DFT results

zirconium titanium oxide ZrTi2O6 [#8], pressure: 5 GPa; CHGNet 0.3.0 (machine-learned potential); volume: 11.6 Å³/atom
SnGeO4 [I-4m2], +1% biaxial strain in the (001) plane; r2SCAN; volume: 12.2 Å³/atom
ClKO3 phase II; MACE-MPA-0 (machine-learned potential) (remark: doubtful: it relaxed to a cell whose proportions differ from the given one's by over 8%); volume: 18.9 Å³/atom; vs experiment: ClKO3 (P21/m): volume = 17.05 Å³/atom (diffraction)
Ti4ZnInN2 [P-6m2]; PBEsol; volume: 13.4 Å³/atom
Sn4Ge3Pb2Si [R3m]; PET-OMAD-S (machine-learned potential); volume: 30.6 Å³/atom
Br2SSr2 [#166]; rVV10; volume: 32.6 Å³/atom
Co3Si [P63/mmc], +1.2% uniaxial strain along [0001]; PET-MAD-S 1.6 (machine-learned potential); volume: 10.2 Å³/atom
BaSr3Pd4Ag2 intermetallic [#5]; r2SCAN; volume: 25.0 Å³/atom
tantalum carbide Ta6C5 [#12]; PBEsol; volume: 11.8 Å³/atom
BrI5LiNa2Y [#1]; PBEsol; volume: 35.9 Å³/atom
zincblende CdO, pressure: 12 GPa; PET-OMat-S (machine-learned potential); volume: 15.4 Å³/atom; vs experiment: CdO (Fm-3m) at ambient pressure: volume = 12.94 Å³/atom (diffraction)
KNbO3 [Amm2]; PBEsol; volume: 12.8 Å³/atom; vs experiment: volume = 12.94 Å³/atom (diffraction)
scandium ruthenium phosphide ScRuP [#189]; r²SCAN+rVV10; volume: 14.9 Å³/atom
ordered Sn0.6Si0.3Ge0.1 [#160], under uniaxial strain of -0.5% in the [11-20] direction; MACE-MPA-0 (machine-learned potential); volume: 29.0 Å³/atom
barium nickel tin antimonide BaNiSnSb [#63]; r2SCAN; volume: 26.4 Å³/atom
PtAl intermetallic [#12]; MS-PBEl; volume: 14.5 Å³/atom
8H-CSi [#186], under uniaxial strain of +3% in the [1-100] direction; LDA; volume: 10.4 Å³/atom; vs experiment: unstrained CSi (8-layer polytype, P63mc): volume = 10.34 Å³/atom (diffraction)
cadmium telluride CdTe, +1% (111) biaxial strain; r2SCAN; volume: 35.7 Å³/atom; vs experiment: unstrained CdTe (F-43m): volume = 34.01 Å³/atom (diffraction)
Au2Ga2SSe3 [C2]; HSEsol; volume: 22.7 Å³/atom
CdSbScTe [#160]; LDA; volume: 33.6 Å³/atom
HfO2 [C2/m]; OFR2; volume: 14.2 Å³/atom; vs experiment: HfO2 (P21/c): volume = 11.53 Å³/atom (diffraction)
CdGaPSe [#160]; r²SCAN+SOC; volume: 24.0 Å³/atom
strontium hafnium lead oxide Sr3Hf2PbO9 [#164]; PBEsol; volume: 14.2 Å³/atom
beryllium magnesium zinc telluride BeMgZn2Te4 [#111]; PBEsol+U+D3(BJ)-ATM; volume: 26.8 Å³/atom